Calculated properties

Task: estimate the HSE result for MgZnSiGeO6 [R3] (-1.5% biaxial strain in the (0001) plane).
Answer: calculated VBM–CBM gap 5.51 eV

Q: What does GGA-PBEsol give for VTaWC3 [P3m1]?
A: The calculated VBM–CBM gap is 0.00 eV.

Experimentally, unstrained ZrSe2 (P-3m1) has a band gap of 1.18 eV.
Q: What does HSE give for ZrSe2 [P-3m1] (uniaxially strained by +2% along [1-100], zero transverse strain)?
A: The calculated VBM–CBM gap is 0.67 eV.

Q: What does PBE0 give for B5P3As2 [R3m] (+3% (0001) biaxial strain)?
A: The calculated VBM–CBM gap is 2.44 eV.

Q: What does GGA-PBE give for FeCoNi2 [Pmma] (+0.8% biaxial strain in the (001) plane)?
A: The calculated VBM–CBM gap is 0.00 eV.

Task: estimate the HSE03 result for SnSi2O6 [C222].
Answer: calculated VBM–CBM gap 4.83 eV

Q: What does PBE+SOC give for ordered Hf0.5Ti0.5Mo [P2/m]?
A: The calculated VBM–CBM gap is 0.00 eV.

Q: What does r2SCAN+rVV10 give for Mo3ReS5Se3 [Pm]?
A: The calculated VBM–CBM gap is 0.00 eV.

Experimentally, unstrained Nb2O5 (U3O8 type) has a band gap of 3.3 eV.
Task: estimate the HSE06@PBE result for Nb2O5 [Pbam] (-0.75% (010) biaxial strain).
Answer: calculated VBM–CBM gap 4.44 eV

Q: What does GGA-PBE give for Pb2ZrTiO6 [Imm2] (remark: doubtful: the cell's symmetry or starting geometry may have kept it from a lower structure)?
A: The calculated VBM–CBM gap is 2.27 eV.

Experimentally, unstrained HfGe2 (Cmcm) has a band gap of 0 eV (a metal, no gap).
Q: What does LAK give for HfGe2 [Cmcm] (+1% biaxial strain in the (001) plane)?
A: The calculated VBM–CBM gap is 0.00 eV.

Task: estimate the GW (G₀W₀@PBE) result for Ge4STe3 [Pm].
Answer: calculated VBM–CBM gap 0.38 eV

Experiment gives AgInSe2 (chalcopyrite, I-42d) a band gap of 1.24 eV (direct).
Q: What does r2SCAN+D3(BJ) give for AgInSe2 [I41/amd]?
A: The calculated VBM–CBM gap is 0.00 eV.

Q: What does GGA-PBEsol give for PdCoNi2 [F-43m]?
A: The calculated VBM–CBM gap is 0.00 eV.

Task: estimate the HSE06@PBE result for Al2GeSiO7 [Cm] (-2.25% (001) biaxial strain).
Answer: calculated VBM–CBM gap 5.62 eV

Q: What does GGA-PBE give for MgGa2N2F2 [F-43m] (using the MgAl2N2F2 cell parameters)?
A: The calculated VBM–CBM gap is 0.29 eV.

Q: What does HSE06@PBE give for SrGaAlTe4 [I222] (remark: doubtful)?
A: The calculated VBM–CBM gap is 1.27 eV.

Q: What does r²SCAN give for Mg4SnO5 [R-3m] (using the Mg4ZnO5 cell parameters)?
A: The calculated VBM–CBM gap is 0.46 eV.

Experiment gives MgZn2O3 (alloy, P63mc) a band gap of 3.99 eV (film, optical transmission).
Q: What does PBE0@PBE give for MgZn2O3 [Cmc21] (Cmc21 site ordering, fraction of unlike pairs = 44%)?
A: The calculated VBM–CBM gap is 3.91 eV.

Q: What does HSE06@PBE give for Li2CaSiO4 [I-42m] (at a pressure of 5 GPa)?
A: The calculated VBM–CBM gap is 7.59 eV.

Q: What does RPBE give for RhCu [Pm-3m]?
A: The calculated VBM–CBM gap is 0.00 eV.

Q: What does rev-vdW-DF2 give for GeBi3SbSe7 [P3m1]?
A: The calculated VBM–CBM gap is 0.20 eV.

Q: What does GGA-PBE give for NbW2Mo2 [Cm] (+3.6% biaxial strain in the (001) plane)?
A: The calculated VBM–CBM gap is 0.00 eV.

Task: estimate the HSE06@PBE result for a nanosheet of ordered PtSe0.25S1.75 (strained +0.5% along both in-plane axes).
Answer: calculated VBM–CBM gap 2.46 eV